Computed values

Within DFT (r2SCAN), ZnZrIrNi in F-43m (on the lattice of MgZrIrNi) (remark: without LO-TO splitting) is found to have a highest zone-center phonon of 199 cm-1. Within DFT (LDA), CaAgIn5 in P4/mmm is found to have a density of states within about 0.2 eV of the Fermi level of 0.392 states/eV per atom. Within hybrid DFT (HSE06), CdCu2SiS4 in Pmn21 (on the lattice of MnCu2SiS4) (remark: without LO-TO splitting) is found to have a highest zone-center phonon of 547 cm-1. Within WC, ordered Hf1.5Zr0.5BS in P3m1 is found to have a density of states within about 0.2 eV of the Fermi level of 0.407 states/eV per atom. Ta2TiSi3C6 in P3m1 was studied in optB86b-vdW, where its density of states within about 0.4 eV of the Fermi level equals 0.314 states/eV per atom. Within DFT (PBEsol), NaLiSn2Br6 in R3 is found to have a density of 4.091 g/cm³, a mean distance to the nearest neighbour of 2.789 Å, a lattice constant a of 7.329 Å, a lattice constant c of 19.55 Å and a mean distance from the Br site to its 4 nearest neighbours of 2.909 Å. Within MS-B86bl, V3TiRh2 in P4mm is found to have a formation energy of -0.38 eV/atom. ordered Zn0.5Hg0.5S0.25Se0.75 in P3m1 was studied in DFT (PBEsol), where its volume equals 24.7 Å³/atom. In4S2Te3Se in P1 was studied in DFT (PBEsol) (remark: without LO-TO splitting), where its highest zone-center phonon equals 324 cm-1. Within DFT (PBEsol), Cu4ZnAl in C2/m (+1.5% (100) biaxial strain) is found to have a density of states within about 0.2 eV of the Fermi level of 0.274 states/eV per atom, an energy relative to the unstrained cell of 3.721 meV/atom and a mean in-plane stress, positive in tension of 3.240 GPa. TiWNiAl in F-43m was studied in DFT (LDA), where its density of states within about 0.2 eV of the Fermi level equals 1.247 states/eV per atom and its mean Fermi velocity equals 2.213 10⁵ m/s. Sr3Al2As4 in C2/c was studied in DFT (r2SCAN) (remark: without LO-TO splitting), where its highest zone-center phonon equals 347 cm-1. Measurements on SrZnO2 (Pnma) find a band gap of 3.95 eV (nanostructure, optical absorption edge). Within hybrid DFT (HSE06), SrZnO2 in Pnma (pressurized to 8 GPa) is found to have a theoretical smallest direct gap of 4.067 eV. Cs2H2FCl3 in Fmm2 (uniaxial strain ε = +2.4% along [100]) was studied in AM05, where its energy relative to the unstrained cell equals 0.633 meV/atom and its uniaxial stress, positive in tension equals 0.343 GPa. Within DFT (LDA), BaMg2AgAl in I4mm is found to have a volume of 25.2 Å³/atom. Within DFT (LDA), CTiV in P-3m1 (m/n superlattice, m = 2, n = 2) is found to have a density of states within about 0.4 eV of the Fermi level of 0.837 states/eV per atom. LaAgMg4In in P4/mmm was studied in PBEsol+D3(BJ), where its volume equals 23.0 Å³/atom. Within DFT (r2SCAN), BeTe in P4_2/mnm is found to have an energy relative to the wurtzite structure of 63.77 meV/atom. Within hybrid DFT (HSE06), MnRu2Al in R-3m is found to have a magnetic moment of 0.00 μB/atom. Within DFT (r2SCAN), CmCo2 in Fd-3m (atoms placed on the CmPt2 lattice) is found to have a density of states within about 0.2 eV of the Fermi level of 1.505 states/eV per atom, a spin polarisation near the Fermi level of -57.45 % and a largest spin moment on one atom of 6.618 μB. Pb3ZnSe3Te in R3m (on the lattice of Pb3CdSe3Te) was studied in hybrid DFT (HSE06), where its theoretical band gap equals 0.97 eV. Within DFT (r2SCAN), Li2Be2PAs in P4mm is found to have an electron effective mass of 0.32 m_e. When NbO2 (I41/a) is measured, the band gap is 0.88 eV. Within SCAN, NbO2 in Pa-3 is found to have a theoretical band gap of 0.00 eV. ordered MnFeIn1.5Ga0.5 in Fmmm was studied in DFT (PBEsol) (remark: not the ground state), where its energy of mixing from MnFeGa2 and MnFeIn2 in the P4/mmm structure equals 49.09 meV/atom, its Poisson's ratio (Hill average) equals 0.272, its longitudinal speed of sound in a polycrystal equals 4.362 km/s, its transverse speed of sound in a polycrystal equals 2.440 km/s and its elastic Debye temperature equals 325.9 K.